Crystal, Symmetry, measured, Theory, Result
Cd₅CsCl₁₁, "C2/m, #12", -, r²SCAN+rVV10, formation energy -1.49 eV/atom
Al₂AuBa, "R3m, #160", -, DFT (r2SCAN), field gradient Vzz (Ba) -9.74 ×10²¹ V/m²; field gradient's asymmetry (Ba) 0.00; quadrupole coupling size (Ba) 55.6 MHz; highest NQR line (Ba) 27.8 MHz
RbMgMnTe3, P21/m, -, r²SCAN+rVV10, electron mass (along b) 0.45 m_e; electron mass (along a) 2.7 m_e; electron mass (normal to the ab plane) 16 m_e
NbTiCrO₆, "P4₂nm, #102", -, r²SCAN+U, density 4.97 g/cm³
Zr3Si, P42/n, "formation enthalpy -52 kcal/mol (single crystal, 298.15 K)", DFT (r2SCAN), formation energy -0.60 eV/atom
orthorhombic Fe₂CuS₃, -, "bulk modulus 55.3 GPa (orthorhombic cubanite, single crystal, 300 K, single-crystal X-ray compression)", DFT (r2SCAN), bulk modulus 70 GPa
Ni₉Ge₂As, "P4/mmm, #123", -, DFT (r2SCAN), mean Bader basin volume (Ni) 10.5 Å³; mean Bader basin volume (Ge) 12.4 Å³; mean Bader basin volume (As) 13.8 Å³
Ta₂PbLi₂O₇, "I4/mmm, #139", -, hybrid DFT (HSE06), calculated least direct gap 4.38 eV; calculated band gap with spin-orbit coupling 3.48 eV; calculated least direct gap with spin-orbit coupling 4.32 eV
Mg₂VP₃O₁₁, "P2₁/c, #14", -, hybrid DFT (HSE06), sizes of the largest moments within atomic spheres (V) 1.53 μB
TcNaK₂O₄, "I4̄, #82", -, DFT (r2SCAN), field gradient Vzz (Na) 0.71 ×10²¹ V/m²; field gradient's asymmetry (Na) 0.00; quadrupole coupling size (Na) 1.78 MHz; highest NQR line (Na) 0.889 MHz; field gradient Vzz (Tc) 3.88 ×10²¹ V/m²; field gradient's asymmetry (Tc) 0.00
VTiAc₂O₆, "P2₁/c, #14", -, r²SCAN+U, electron mass (normal to the ab plane) 1.1 m_e; electron mass (along a) 2.1 m_e; electron mass (along b) 2.1 m_e
Zn₂NbZr₃, "Cmmm, #65", -, DFT (r2SCAN), states at the Fermi level 0.99 per eV per atom
Hf2ZrAl, P4/mmm, -, DFT (r2SCAN), nearest neighbours (Hf–Hf) 3.07 Å; nearest neighbours (Zr–Al) 3.07 Å
SnFe₈Nb₃, "P3m1, #156", -, DFT (r2SCAN), bulk modulus 158 GPa
IrPd2Ga2, Cmmm, -, DFT (r2SCAN), unscreened plasma energy of free electrons 5.28 eV; least unscreened plasma energy over polarisations 4.71 eV; lowest plasmon 15.09 eV; plasmonic quality −ε1/ε2 at 633 nm 0.06; sunlight absorbed by an opaque piece 44 %; daylight through a 10 nm film 31 %
Cu2CdSiSe4, I-42m, -, DFT (r2SCAN), hole mass (in the ab plane) 0.84 m_e; hole mass (along c) 0.74 m_e